Calculated properties

- chromium thiophosphate in C2/m, (001) plane strained biaxially by -0.75%: rev-vdW-DF2 theoretical band gap Eg 0.50 eV [measured: unstrained CrPS4 (C2/m): optical gap 1.4 eV (optical absorption edge)]
- Ni2MoWSi8 in C222: PBE theoretical band gap Eg 0.00 eV
- titanium oxydifluoride in P4/mmm: TPSS theoretical band gap Eg 2.48 eV [measured: TiOF2 (cubic, Pm-3m): band gap 2.97 eV (powder, UV-Vis diffuse reflectance)]
- ordered W₀.₇₅Mo₀.₂₅Se₁.₇₅Te₀.₂₅ in P3m1, +2% [11̄00] uniaxial strain: PBE0@PBE theoretical band gap Eg 1.83 eV
- BaCa₂PAs in P4mm: PBEsol theoretical band gap Eg 1.63 eV
- SnS2 in I-42d: revPBE theoretical band gap Eg 1.94 eV [measured: SnS2 (P-3m1): band gap 2.1 eV (n-type)]
- ordered SnS₁.₅Se₀.₅ in P3m1: HSE06@PBE theoretical band gap Eg 1.46 eV
- MgO, sheet: PBE+SOC theoretical band gap Eg 2.98 eV
- ordered Sn₀.₁₂₅Si₀.₈₇₅ in Cm, fixed Si₇Ge cell: r2SCAN theoretical band gap Eg 0.19 eV
- anatase titania, -2% [110] uniaxial strain: HSEsol theoretical band gap Eg 3.59 eV [measured: unstrained TiO2 (I41/amd): band gap 3.4 eV]
- B1 magnesium selenide, (111) plane strained biaxially by +2.4%: HSE06@PBE theoretical band gap Eg 2.40 eV [measured: unstrained MgSe (zinc blende, F-43m): band gap 4.05 eV (300 K)]
- ordered W₀.₅Mo₀.₅Te₂ in P6̄m2: LDA theoretical band gap Eg 0.76 eV
- Y₂GeMoS₈ in I4̄m2, (001) plane strained biaxially by -1%: GLLB-SC theoretical band gap Eg 1.60 eV
- magnesium hafnate in R3m: HSE06 theoretical band gap Eg 3.31 eV
- ScCl3, sheet, on the lattice of FeCl3: LDA+U theoretical band gap Eg 3.23 eV
- V₄Zn₅ in I4/mmm, (001) plane strained biaxially by -0.8%: PBEsol theoretical band gap Eg 0.00 eV